{"formula": "Cu2ZrCl6", "sg": "R3, No. 146", "xc": "r2SCAN+D3(BJ)", "crystallographic density Dx [g/cm³]": 3.463, "average nearest-neighbor distance ⟨dNN⟩ [angstrom]": 2.253, "lattice parameter a [angstrom]": 6.349, "unit-cell parameter c [angstrom]": 17.76, "average distance from the Zr site to its 6 nearest neighbors [angstrom]": 2.486}
{"formula": "Ga3P2N", "sg": "P3m1", "xc": "DFT (r2SCAN)", "V/N [Å3/atom]": 17}
{"formula": "MnGa2SO3", "sg": "P1, No. 1", "xc": "DFT (r2SCAN)", "remark": "not the ground state", "electron band mass [m0]": 0.27}
{"formula": "Nb3Rh", "sg": "Pm-3n", "case": "+1% biaxial strain in the (111) plane", "xc": "DFT (PBEsol)", "lowest zone-center optical phonon frequency (negative if imaginary) [cm⁻¹]": 104.1}
{"formula": "As2Se2IBr", "sg": "Pm, No. 6", "xc": "DFT-LDA", "V/N [Å3/atom]": 27}
{"formula": "LaRu2GeP", "sg": "I4mm, No. 107", "case": "ε_biax = +1% in the (001) plane", "xc": "mBEEF", "density of states N(E) averaged over approximately EF ± 0.2 eV [states/eV per atom]": 0.403, "E_strain [meV/atom]": 3.178, "average of the two in-plane principal stresses (tension taken as positive) [GPa]": 3.094}
{"formula": "Mg3TeS2", "sg": "Cmc2_1, No. 36", "xc": "DFT-LDA", "remark": "doubtful: it includes the strain energy of another functional's geometry", "enthalpy of formation [eV/atom]": -1.3}
{"formula": "HfO2", "sg": "P42/nmc", "case": "+1.2% biaxial strain in the (100) plane", "xc": "DFT (PBEsol)", "V/N [Å3/atom]": 11, "experimental value": "unstrained HfO2 (P21/c): volume = 11.53 Å³/atom (diffraction)"}
{"formula": "BaZn", "sg": "Cmcm, No. 63", "xc": "r2SCAN+SOC", "density of states N(E) averaged over approximately EF ± 0.2 eV [states/eV per atom]": 0.806, "Fermi velocity averaged over the Fermi surface [10⁵ m/s]": 3.250}
{"formula": "TlBiS2", "sg": "R-3m, No. 166", "case": "external pressure of 1 GPa", "xc": "DFT (r2SCAN)", "calculated min. direct gap [eV]": 0.637, "experimental value": "TlBiS2 (R-3m) at ambient pressure: band gap = 0.4 eV"}
{"formula": "Os6AlSi", "sg": "P4/mmm, No. 123", "case": "same cell size and shape as Ni6AlSi", "xc": "r2SCAN+rVV10", "density of states N(E) averaged over approximately EF ± 0.2 eV [states/eV per atom]": 1.019}
{"formula": "VPd2Pt", "sg": "P4/mmm, No. 123", "case": "ε_biax = -1.6% in the (100) plane", "xc": "DFT (PBEsol)", "density of states N(E) averaged over approximately EF ± 0.2 eV [states/eV per atom]": 1.058, "Fermi velocity averaged over the Fermi surface [10⁵ m/s]": 2.399, "spin polarization ratio near the Fermi energy [%]": 84.37, "largest atomic spin magnetic moment [μB]": 1.313, "E_strain [meV/atom]": 7.599, "average of the two in-plane principal stresses (tension taken as positive) [GPa]": -5.430}